Calculated properties

* NaInGe₂N₄ (Pc): r2SCAN net magnetization 0.00 μB per atom
* Mg₇CdO₈ (P4/mmm): HSE06 formation energy -2.51 eV/atom
* InSe₂ (C2/m): r2SCAN+rVV10 formation energy -0.51 eV/atom
* Ca(PF6)2 (P-4m2): r2SCAN+rVV10 formation energy -3.12 eV/atom
* Li₃La₃Ni₂Ge (112̄0) (P6̄2m), no spin: r2SCAN specific surface energy 0.84 J/m²
* Ga₃GeSe₃ (R3m): r2SCAN+rVV10 formation energy -0.42 eV/atom
* LaPd3Si (Imma): r2SCAN average volume per atom 19.6 Å3/atom
* Ti₅C₄N (C2/m): r2SCAN formation energy -1.20 eV/atom
* Sb(N₃)₃ (P1̄): r2SCAN+rVV10 calculated minimum direct band gap 2.67 eV
* YCuWO₆ (Pna2₁): r2SCAN+U net magnetization 0.00 μB per atom
* InAl₄Sb₅ (Imm2): HSE06 with spin-orbit coupling calculated energy band gap 1.40 eV
* Ta₆B₄C₅ (P3̄m1): r2SCAN formation energy -0.49 eV/atom
* chalcopyrite CdGeP₂ (I4̄2d): r2SCAN modulus of elasticity in shear 39 GPa, tensile modulus 99 GPa
* dolomite-type MgSn(BO₃)₂: r2SCAN average volume per atom 9.6 Å3/atom; vs experiment: volume = 9.55 Å³/atom (diffraction)
* Li₆CaTe₄ (P4₂/nmc): HSE06 calculated minimum direct band gap 3.38 eV
* NaHoSn₂Se₄ (Pbam): r2SCAN (remark: 4f moments left out) net magnetization 0.00 μB per atom
* GaTi₂VO₈ (Cmce): an optimally tuned hybrid (PBE-based, with a spin-orbit correction) calculated lowest direct band gap minus fundamental band gap from the optimally tuned hybrid 0.04 eV
* La₂Pa (I4/mmm): r2SCAN+rVV10 average volume per atom 30.8 Å3/atom
* Mn₂Fe₃Ga₃ (112) (Pmmm): r2SCAN work function 4.58 eV
* α-WB: r2SCAN modulus of elasticity in shear 221 GPa, tensile modulus 550 GPa; vs experiment: WB (β, orthorhombic Bf CrB-type, Cmcm): Young's modulus = 608 GPa
* SrGd₃YSi₃O₁₃ (P6₃): r2SCAN+U ΔSCF, scaled to measurement E_abs(Ce³⁺, lowest 4f→5d) 3.86 eV, Ce³⁺ 5d–4f emission energy 3.38 eV
* Cs6Pb5GaBr18 (P-1): r2SCAN+rVV10 net magnetization 0.00 μB per atom
* Ag₂CdSnSe₂S₂ (011) (C2): r2SCAN+rVV10 specific surface energy 0.46 J/m²
* NaMoAs₂ (P6̄m2): r2SCAN+rVV10 net magnetization 0.00 μB per atom
* NaLiLa₄Co₂O₁₂ (P2₁/c): r2SCAN largest atomic magnetic moment 1.40 μ_B, magnetic polarization J 0.20 T, energetic preference for ferromagnetism over the lowest-lying alternative ordering 5 meV per magnetic atom
* Na₃Ga₃SiSe₈ (P422): r2SCAN+rVV10 (remark: with most of the surface rearranged) elongation of the crystal's equilibrium form 2.55, flatness of the minimum-surface-energy crystal shape 1, surface area fraction of the dominant form on the equilibrium crystal shape 38 %, weighted surface energy γ̄ (Wulff shape) 0.36 J/m², energy of formation of a 5 nm nanocrystal -0.838 eV/atom, degree of sphericity of the equilibrium crystal habit 0.85
* Y₈AgIn₇O₂₄ (011) (P1̄): r2SCAN specific surface energy 1.22 J/m²
* SrBeI₄ (100) (I4₁/amd): r2SCAN+rVV10 IP 6.48 eV
* Ti₄V₂₀W₁₁Ag₅ (P4/mmm): PBEsol net magnetization 0.00 μB per atom
* CdP₂O₆N₂H₆ (P3): r2SCAN+D4 average volume per atom 9.5 Å3/atom
* GaAl₂Ge₂As₃ (R3m): r2SCAN bulk elastic modulus 73 GPa
* Si₂H₂S₃ (Pnma): HSE06+D3 calculated minimum direct band gap 4.64 eV, density ρ 1.95 g cm⁻³, E_hull (compound itself excluded from the hull) 40 meV/atom